Computed values

At the PBEsol level, IrOTe (space group P3m1) shows a density of states within about 0.2 eV of the Fermi level of 1.072 states/eV per atom and a mean Fermi velocity of 2.272 10⁵ m/s. According to WC, YScInN3 (space group Imm2) (remark: doubtful: it includes the strain energy of another functional's geometry) has an energy relative to the C2/m order with 71% unlike pairs of -12.74 meV/atom. According to HSEsol, normal spinel MgIn2O4 has a calculated smallest direct gap of 3.435 eV. According to PBEsol, W2GeSi3 (space group C2/m) (+1% uniaxial strain along [100]) has a volume of 13.9 Å³ per atom. At the LDA level, InGaNAs (space group P3m1) shows a density of states within about 0.2 eV of the Fermi level of 0.331 states/eV per atom. According to WC, Zr3Nb3Ga2 (space group Pmm2) has a density of states within about 0.2 eV of the Fermi level of 1.275 states/eV per atom. According to GW (G₀W₀@PBE), Sc2AlN3 (space group P-3m1) (+3% uniaxial strain along [1-100]) has a calculated smallest direct gap of 2.860 eV. According to PBE, ZrCu (space group P4/nmm) has a density of states within about 0.2 eV of the Fermi level of 0.590 states/eV per atom and a mean Fermi velocity of 4.725 10⁵ m/s. At the HSE06@PBE level, rutile GeO2 shows a calculated smallest direct gap of 3.463 eV. Measurements on it find a band gap of 4.68 eV (rutile). According to LDA (VWN), Ga3Ge2 (space group R-3m) has a density of states within about 0.2 eV of the Fermi level of 0.447 states/eV per atom. At the PBE level, thortveitite-type Mn2P2O7 (space group C2/m) (at 3 GPa) shows a volume of 11.5 Å³ per atom. In the lab, Mn2P2O7 (C2/m) at ambient pressure shows a volume of 11.45 Å³/atom (diffraction). According to PET-MAD-S 1.6 (machine-learned potential), Al4SbPAs2 (space group Pm) (+0.75% uniaxial strain along [001]) has a volume of 23.9 Å³ per atom. According to PBEsol, Cs2SnBrI5 (space group I4mm) (+1.2% biaxial strain in the (001) plane) has a lattice constant a of 8.222 Å, a lattice constant c of 11.29 Å, a density of 4.782 g/cm³, a mean distance to the nearest neighbour of 3.078 Å, a shortest distance from Br to its first shell of neighbours of 2.635 Å and a longest distance from Br to its first shell of neighbours of 2.635 Å. According to PBEsol, TaNbP2 (space group Imm2) (-1% uniaxial strain along [010]) (remark: without LO-TO splitting) has a top optical phonon of 401 cm⁻¹. At the PBEsol level, Cu2SeSO8 (space group Amm2) (-2% biaxial strain in the (001) plane) shows a largest spin moment on one atom of 0.644 μB, an energy relative to the unstrained cell of 4.732 meV/atom and a mean in-plane stress, positive in tension of -3.014 GPa. According to PBE+D3(BJ), MoTaS2Te2 (space group P-6m2) has a density of 7.857 g/cm³, a mean distance to the nearest neighbour of 2.593 Å, a lattice constant a of 3.365 Å, a lattice constant c of 12.85 Å and a mean distance from the Ta site to its 6 nearest neighbours of 2.483 Å.